First-principles data

CrFeNi₂ in P4mm / r2SCAN / theoretical band gap: 0.00 eV
cubic BaTiO₃ in Pm3̄m, +1.6% biaxial strain in the (001) plane / revPBE / theoretical smallest direct gap: 1.805 eV [measured: unstrained BaTiO3 (Pm-3m): band gap = 3.41 eV (thermal gap from high-temperature equilibrium conductivity (above 600 C), conductivity minimum vs PO2)]
B19 MoIr in Pmma, +2% uniaxial strain along [010] / LDA / density of states within about 0.2 eV of the Fermi level: 0.693 states/eV per atom / mean Fermi velocity: 5.527 10⁵ m/s
antiperovskite Ca3SnO in Pm-3m / HSE06 / theoretical band gap: 0.31 eV
orthorhombic CaCl2 in Pnnm, +2% biaxial strain in the (100) plane, other dimensions held / PBEsol / lowest optical phonon at the zone centre (negative if imaginary): 28.80 cm⁻¹ / mean electronic relative permittivity: 2.807 / long-wavelength refractive index (mean over directions): 1.675 [measured: unstrained CaCl2 (hydrophilite, Pnnm): refractive index = 1.605 (at 589 nm)]
Zn2SSe in P-4m2, +2.4% biaxial strain in the (110) plane / PBE / theoretical band gap: 1.30 eV
CoAuFeGe₂ in Pmma / PBE / formation energy: -0.03 eV per atom
Fe₆AlAsN₂ in I4̄2m / HSE06 / theoretical band gap: 0.00 eV
wurtzite ZnTe in P6₃mc / GW (G0W0 from PBE) / theoretical band gap: 2.47 eV [measured: ZnTe (P63mc): band gap = 2.3 eV (nanostructure, micro-photoluminescence of single nanowires at room temperature)]
ScInN₂ in C2/m / PBEsol / volume: 11.8 Å³ per atom
WMoSe₂Te₂ in Pm, -2% uniaxial strain along [100] / rev-vdW-DF2 / theoretical band gap: 0.00 eV
Ba₂CoS₂Br₂ in I4/mmm, no spin / r2SCAN (remark: doubtful: it includes the strain energy of another functional's geometry) / energy relative to the ferromagnetic start: 796.9 meV per Co atom
B2 TiRu in Pm-3m, +3% uniaxial strain along [001] / PBE (remark: doubtful) / energy relative to the unstrained cell: 12.09 meV/atom
MnTi₂O₄ in Fd3̄m, +3% uniaxial strain along [001] / PBEsol / density of states within about 0.4 eV of the Fermi level: 0.519 states/eV per atom / spin polarisation near the Fermi level: -35.21 % / largest spin moment on one atom: 4.087 μB / energy relative to the unstrained cell: 3.109 meV/atom / uniaxial stress, positive in tension: 3.385 GPa
CrSe2 in P-3m1 / HSE06 / net magnetic moment: 0.82 μB per atom
InAlN2 in R3m, at 8 GPa / PBEsol / volume: 12.3 Å³ per atom
CrWFe₂Ga₄Ge₄ in I4̄2m / PBE / density of states within about 0.4 eV of the Fermi level: 0.480 states/eV per atom / spin polarisation near the Fermi level: -19.24 % / largest spin moment on one atom: 1.684 μB
CsKMgSe₂ in P4̄m2, at 3 GPa / GW (G0W0 from PBE) / theoretical smallest direct gap: 3.310 eV
MnCoF₂Cl₂ in Cmmm / MACE-MPA-0 (machine-learned potential) / volume: 17.7 Å³ per atom
Cs₃YBr₆ in Fm3̄m, at 6 GPa / PBE0 / theoretical smallest direct gap: 6.272 eV
Pb₄GeSn₃ in P2 / LDA / formation energy: 0.20 eV per atom
EuPt₂As₂ in P4/nmm / PBE+U / largest spin moment on one atom: 6.710 μB
PbSnAs2 in R3m / r2SCAN+D3(BJ) (remark: doubtful: it includes the strain energy of another functional's geometry) / formation energy: -0.01 eV per atom
PtCoO₂ delafossite, -4.5% uniaxial strain along [11-20], other dimensions held / PET-OMat-S (machine-learned potential) / energy relative to the unstrained cell: 22.83 meV/atom / uniaxial stress, positive in tension: -16.31 GPa
hexagonal WN in P6̄m2, at 8 GPa / PBE / volume: 10.1 Å³ per atom [measured: WN (P-6m2) at ambient pressure: volume = 10.23 Å³/atom (diffraction)]
B2 FeAl, +0.8% biaxial strain in the (001) plane / EAM (force field) / energy relative to the unstrained cell: 0.442 meV/atom / mean in-plane stress, positive in tension: 0.644 GPa
Ga₃Al₂P₅ in R3m / PET-OMat-S (machine-learned potential) / volume: 20.9 Å³ per atom
Li2ClBr in P3m1, +2% biaxial strain in the (0001) plane / revPBE+D3(BJ) / lowest optical phonon at the zone centre (negative if imaginary): 62.63 cm⁻¹ / mean electronic relative permittivity: 2.635
Pb₂ZrTiO₆ in Pmm2, -2.25% biaxial strain in the (100) plane, other dimensions held / PBE (remark: doubtful) / hole mass (harmonic mean over directions): 0.683 m_e
TiS₂, 2D sheet, on the lattice of ZrS2 / r2SCAN / ionization potential: 6.74 eV
BaSrHf2O6 in I-42m / HSE06@PBE / theoretical smallest direct gap: 5.744 eV
cubic perovskite PbSnO₃ / PBE / mean electron effective mass: 0.22 electron masses